Simulation summary

Calculations on FePt₂Sc in P4/mmm, #123 with r²SCAN yield a volume of 15.4 Å³ per atom.
With r²SCAN, we obtain for Ca₃Pt₄Sr₂ in P2₁/c, #14 a volume of 25.0 Å³ per atom.
With r2SCAN+rVV10, we obtain for C12H16N6O10 in P-1 a volume of 8.3 Å³ per atom. In the lab, it shows a volume of 8.83 Å³/atom (293 K, diffraction).
Calculations on 6H-Ba₃GdO₉Ru₂ with r²SCAN yield a volume of 14.8 Å³ per atom. When Ba3GdO9Ru2 (P63/mmc) is measured, the volume is 14.73 Å³/atom (diffraction).
Calculations on AsS₂SnY₄ in Imma, #74 with r²SCAN yield a volume of 24.4 Å³ per atom.
Calculations on CrCu₄Pd₁₅ in P4/mmm, #123 with r²SCAN yield a volume of 14.2 Å³ per atom.
Calculations on RbMnInI4 in P21/m with r2SCAN+U+rVV10 yield a volume of 41.3 Å³ per atom.
With r²SCAN, we obtain for BaCo₂P₂ in P3₂21, #154 a volume of 17.4 Å³ per atom.